DFT results

FeCrCeB6 (space group Imm2) / DFT (r2SCAN) / bulk modulus 206 GPa
Sr5Ge3 (space group I4/mcm) / DFT (r2SCAN) / net magnetization 0.00 μB/atom
Be2As2O7 (space group P1) / r2SCAN+rVV10 / theoretical density 3.56 g/cm^3 / cohesion energy 5.00 eV atom⁻¹
LiMnFeF6 (space group P21) / r2SCAN+U / heat of formation -2.85 eV atom⁻¹
SnCs2Sb2 (space group Ibam) / r2SCAN+rVV10 / heat of formation -0.52 eV atom⁻¹
PdRb2Se2 (space group Immm) / DFT (r2SCAN) / volume 29.6 A^3/atom
Ba3TiTc2O9 (space group P63/mmc) / DFT (r2SCAN) / largest site-resolved magnetic moment 1.43 Bohr magnetons / magnetization 0.00 T / min(E_non-FM) − E_FM -126 meV per magnetic atom
ZnCr4Sb4Te (space group R3m) / DFT (r2SCAN) / heat of formation -0.20 eV atom⁻¹
CsAgZrSe3 (space group Cmcm) / DFT (r2SCAN) / bulk modulus 34 GPa
Nb3Te (space group Pm-3n) / DFT (r2SCAN) / theoretical density 9.22 g/cm^3 / energy above the lowest-energy combination of other phases 28 meV/atom / cohesion energy 5.62 eV atom⁻¹ / Fermi-level density of states 0.51 per eV per atom
Tl2PbTe2 (space group Cm) / r2SCAN+rVV10 / theoretical density 8.62 g/cm^3 / cohesion energy 2.94 eV atom⁻¹
LaLuB2O6 (space group R-3) / DFT (r2SCAN) / heat of formation -3.31 eV atom⁻¹
barite-type BaSeO4 / DFT (r2SCAN) / heat of formation -1.88 eV atom⁻¹ [experiment: formation enthalpy = -1144 kJ/mol, or -1.976 eV/atom (298.15 K, calorimetry of Selivanova et al.)]
Sn3RbAs3 (space group Pnma) / r2SCAN+rVV10 / theoretical density 5.28 g/cm^3 / energy above the lowest-energy combination of other phases -47 meV/atom / cohesion energy 3.25 eV atom⁻¹
WGd6O12 (space group R-3) / r2SCAN+U / volume 14.1 A^3/atom
Th4Y4La3 (space group I4/mmm) / DFT (r2SCAN) / shear modulus 23 GPa / Young's modulus 58 GPa